DFT results

According to SevenNet-l3i5 (machine-learned potential), Nb3HfCN3 (space group P3m1) has a volume of 11 Å³ per atom.
At the GGA-PBEsol level, AlTaTi6C4 (space group P-6m2) shows a volume of 13 Å³ per atom.
At the GGA-PBEsol level, FeCrTa2 (space group P4/mmm) shows a volume of 14 Å³ per atom.
At the r²SCAN+rVV10 level, Cu2Ta (space group Fmmm) shows a volume of 14 Å³ per atom.
At the OFR2 level, In (space group I4/mmm) (-1.5% biaxial strain in the (100) plane) shows a volume of 25 Å³ per atom. As measured, unstrained In (I4/mmm) has a volume of 25.49 Å³/atom (diffraction).
At the r²SCAN level, ZnAgCdPt (space group P4mm) shows a volume of 17 Å³ per atom.
At the r²SCAN+SOC level, Pt3Cu2La (space group Cmmm) shows a volume of 17 Å³ per atom.
At the PET-OMAD-S (machine-learned potential) level, GaIn2La3 (space group P-3m1) (+1.5% uniaxial strain along [11-20]) (remark: doubtful: this method may have relaxed the cell to another structure than the given one) shows a volume of 28 Å³ per atom.